Computed values

* monoclinic In₂B₂PSbAs₂ (C2): PBE lowest optical phonon frequency at Γ (imaginary shown as negative) 71.20 1/cm
* cubic lead metastannate (Pm-3m), on the lattice of PbTiO3: HSEsol calculated smallest valence-to-conduction band gap at the same k-point 4.023 eV [experiment: unstrained PbSnO3 (Fd-3m): band gap = 2.8 eV (powder, UV-vis diffuse reflectance)]
* hexagonal GeSiO₄ (P6₃mc): SevenNet-0+D3(BJ) (machine-learned potential) atomic volume 19 Å³/atom
* trigonal CdPbSe₂ (P3m1): PBEsol lowest optical phonon frequency at Γ (imaginary shown as negative) 14.12 1/cm
* LiNaO (P4/nmm): WC atomic volume 10 Å³/atom
* WSO6 (P4mm): PET-OMat-S (machine-learned potential) (remark: doubtful: it relaxed to a cell whose proportions differ from the given one's by over 8%) atomic volume 12 Å³/atom
* cubic zinc telluride (F-43m): LDA (VWN) harmonic average of the effective mass of holes over crystal directions 0.147 m₀ [experiment: hole mass = 0.65 m_e (zincblende)]
* tetragonal Pb₃Zr₂SnO₉ (P4/mmm), at 4 GPa: MS2 calculated smallest valence-to-conduction band gap at the same k-point 2.529 eV
* orthorhombic BaCaTi₂O₆ (Amm2), -1.5% biaxial strain in the (001) plane: PBE harmonic average of the effective mass of holes over crystal directions 1.319 m₀, ΔE vs. the undeformed cell 6.362 meV per atom, mean biaxial stress (tension positive) -5.174 GPa
* rhombohedral Mg₂CuHgO₄ (R3m): PBE+D3(BJ) atomic volume 11 Å³/atom
* trigonal HfZrMo₄N₆ (P312), -1% biaxial strain in the (0001) plane: r2SCAN lattice parameter a 5.008 Å, cell parameter along the c axis 5.780 Å, ρ 9.754 g/cm^3, avg. NN distance rNN 2.189 Å, smallest first-neighbour distance of zirconium 2.248 Å, largest Zr–ligand distance in the first coordination shell 2.248 Å
* orthorhombic GeZr₂O₆ (Immm), on the lattice of HfZr2O6: PBE avg. NN distance rNN 2.176 Å, average distance from the Ge site to its 8 nearest neighbors 2.168 Å
* AuZnAl (F-43m): PBE K0 92 GPa
* monoclinic zirconium titanate (Cm), -1.2% biaxial strain in the (010) plane: PBEsol calculated bandgap 2.9 eV [experiment: unstrained ZrTiO4 (alloy, Pbcn): band gap = 3.65 eV (diffuse reflectance at room temperature)]
* aluminum chloride, sheet, +1% biaxial strain in its plane: PBEsol lowest optical phonon frequency at Γ (imaginary shown as negative) 105.9 1/cm
* orthorhombic Ti₂TaMoSi₄ (Pmm2), +1.5% biaxial strain in the (001) plane: PBE largest Ta–ligand distance in the first coordination shell 3.077 Å
* orthorhombic B₈N₇P (Fmm2): HSE06@PBE calculated bandgap 2.9 eV
* Li2BiSbO6 (P4/m), on the lattice of Li2TaSbO6: PBE (remark: doubtful) harmonic average of the effective mass of holes over crystal directions 1.633 m₀
* trigonal InGa₂PAs₂ (P3m1): PBEsol atomic volume 24 Å³/atom
* SrZrO3 (Pnma), +2.25% biaxial strain in the (001) plane: PBEsol atomic volume 14 Å³/atom [experiment: unstrained SrZrO3 (Pnma): volume = 13.79 Å³/atom (diffraction)]
* monoclinic ZrPtSe₄ (C2/m): rev-vdW-DF2 calculated bandgap 0.0 eV
* hexagonal Ba₃SrTa₂O₉ (P6₃/mmc), -2.4% biaxial strain in the (10-10) plane: optB88-vdW electron effective mass m* 1.14 m₀
* NaBeSb (P63/mmc), -2.4% biaxial strain in the (0001) plane, other dimensions held: r2SCAN ΔE vs. the undeformed cell 15.06 meV per atom, mean biaxial stress (tension positive) -4.373 GPa
* orthorhombic TiWO₅ (Pmn2₁), -2.4% biaxial strain in the (001) plane: PBE ΔE vs. the undeformed cell 13.42 meV per atom, mean biaxial stress (tension positive) -6.673 GPa
* Hf3GeO8 (Immm): PBEsol ρ 8.764 g/cm^3, avg. NN distance rNN 1.974 Å, lattice parameter a 6.263 Å, b 6.674 Å, cell parameter along the c axis 6.674 Å, average distance from the Ge site to its 6 nearest neighbors 1.937 Å
* orthorhombic CaZn₃O₄ (Fmm2), I-4 order: RPBE atomic volume 14 Å³/atom
* tetragonal Na₂MgZnAs₂ (P-4m2), -2% biaxial strain in the (001) plane: PET-MAD-S 1.6 (machine-learned potential) lowest optical phonon frequency at Γ (imaginary shown as negative) 113.4 1/cm
* trigonal AlInGa₂O₆ (P-3m1), +1% biaxial strain in the (0001) plane, other dimensions held: HSE06 calculated bandgap 3.7 eV
* rhombohedral Al₂NP (R3m), +2% uniaxial strain along [1-100]: PBEsol atomic volume 15 Å³/atom
* rhombohedral Ti₂Ru₄PtAl₃ (R3m): LDA atomic volume 13 Å³/atom
* Cu₂MnBr₆, sheet, +1.5% biaxial strain in its plane: LDA CBM depth below vacuum 5.9 eV
* BaAl2HfO6 (P4/mmm): PBE ρ 7.234 g/cm^3, avg. NN distance rNN 2.011 Å, lattice parameter a 3.771 Å, cell parameter along the c axis 7.519 Å, average distance from the Al site to its 6 nearest neighbors 1.893 Å